K3TaO8 [I-42m, tetragonal], biaxially strained by -1.6% in the (001) plane
functional: PBEsol
m_e*: 1.53 m₀

h-yttrium orthoferrite [P6_3/mmc, hexagonal], magnetic moments reversed on every other (0001) plane
functional: r2SCAN
calculated direct gap E_g,dir: 0.278 eV
experiment: YFeO3 (Pnma): band gap = 2.6 eV

TiTa3Co8 [P3m1, trigonal], +1.5% axial strain along [0001] at fixed cross-section
functional: LDA
DOS within ~0.4 eV of E_F: 1.413 states/eV per atom
strain energy per atom: 3.581 meV/atom
σ (uniaxial, tension positive): 6.729 GPa

RuSi2 [Fm-3m, cubic], at the lattice parameters of NiSi2
functional: AM05
lowest optical-branch frequency at the BZ center (negative for an imaginary mode): 370.2 1/cm

LaIrP [I41md], -1.5% biaxial strain in the (110) plane
functional: r2SCAN
unit cell dimension a: 4.172 angstrom
cell parameter along the c axis: 14.05 angstrom
theoretical density: 9.840 g/cm3
avg. NN distance r_NN: 2.609 angstrom
minimum first-shell coordination distance d_min of Ir: 2.375 angstrom
d_max from Ir to its first coordination shell: 2.376 angstrom
experiment: unstrained LaIrP (I41md): a = 4.149, c = 14.278 Å (X-ray diffraction)

Pt2AuSn [Fm-3m, cubic]
functional: PBE
ΔH_f: -0.2 eV/atom

Li2Ag4CoO4 [P4_2/nmc, tetragonal]
functional: r2SCAN
magnetic moment per atom: 0.3 μ_B/atom

SnSSe [P2/m], +2% uniaxial strain along [001]
functional: PBE+D3(BJ)
lowest optical-branch frequency at the BZ center (negative for an imaginary mode): 63.72 1/cm

B5NP2As2 [R3m, rhombohedral]
functional: r2SCAN+rVV10
remark: doubtful: the gap is so narrow that the bands may be crossed or inverted
calculated E_g: 0.1 eV

Ni3Zn2Al [P4/mmm, tetragonal]
functional: r2SCAN
DOS within ~0.2 eV of E_F: 0.454 states/eV per atom

kyanite (Al2SiO5)
functional: HSE06
calculated E_g: 7.8 eV
experiment: band gap = 9.4 eV (kyanite, 300 K, normal-incidence specular reflectance)

InB2P3 [Cmcm, orthorhombic]
functional: rev-vdW-DF2
theoretical density: 3.900 g/cm3
avg. NN distance r_NN: 2.022 angstrom
unit cell dimension a: 3.138 angstrom
lattice parameter b: 23.07 angstrom
cell parameter along the c axis: 5.395 angstrom
In-site bond length averaged over the 3 nearest neighbours: 2.731 angstrom

Ni3Cu3Sn2 [Pm, monoclinic], biaxially strained by +1.5% in the (001) plane
functional: PET-OMat-S (machine-learned potential)
atomic volume: 14 Å³ per atom

BeZnS2 [R3m, rhombohedral]
functional: HSE06+D3(BJ)
calculated direct gap E_g,dir: 4.580 eV

CdZn3Te4 [Cm, monoclinic], under 12 GPa
functional: PBE
m_e*: 0.24 m₀

Ti2V2GeSi [P4mm, tetragonal]
functional: PET-OMat-S (machine-learned potential)
lowest optical-branch frequency at the BZ center (negative for an imaginary mode): 135.5 1/cm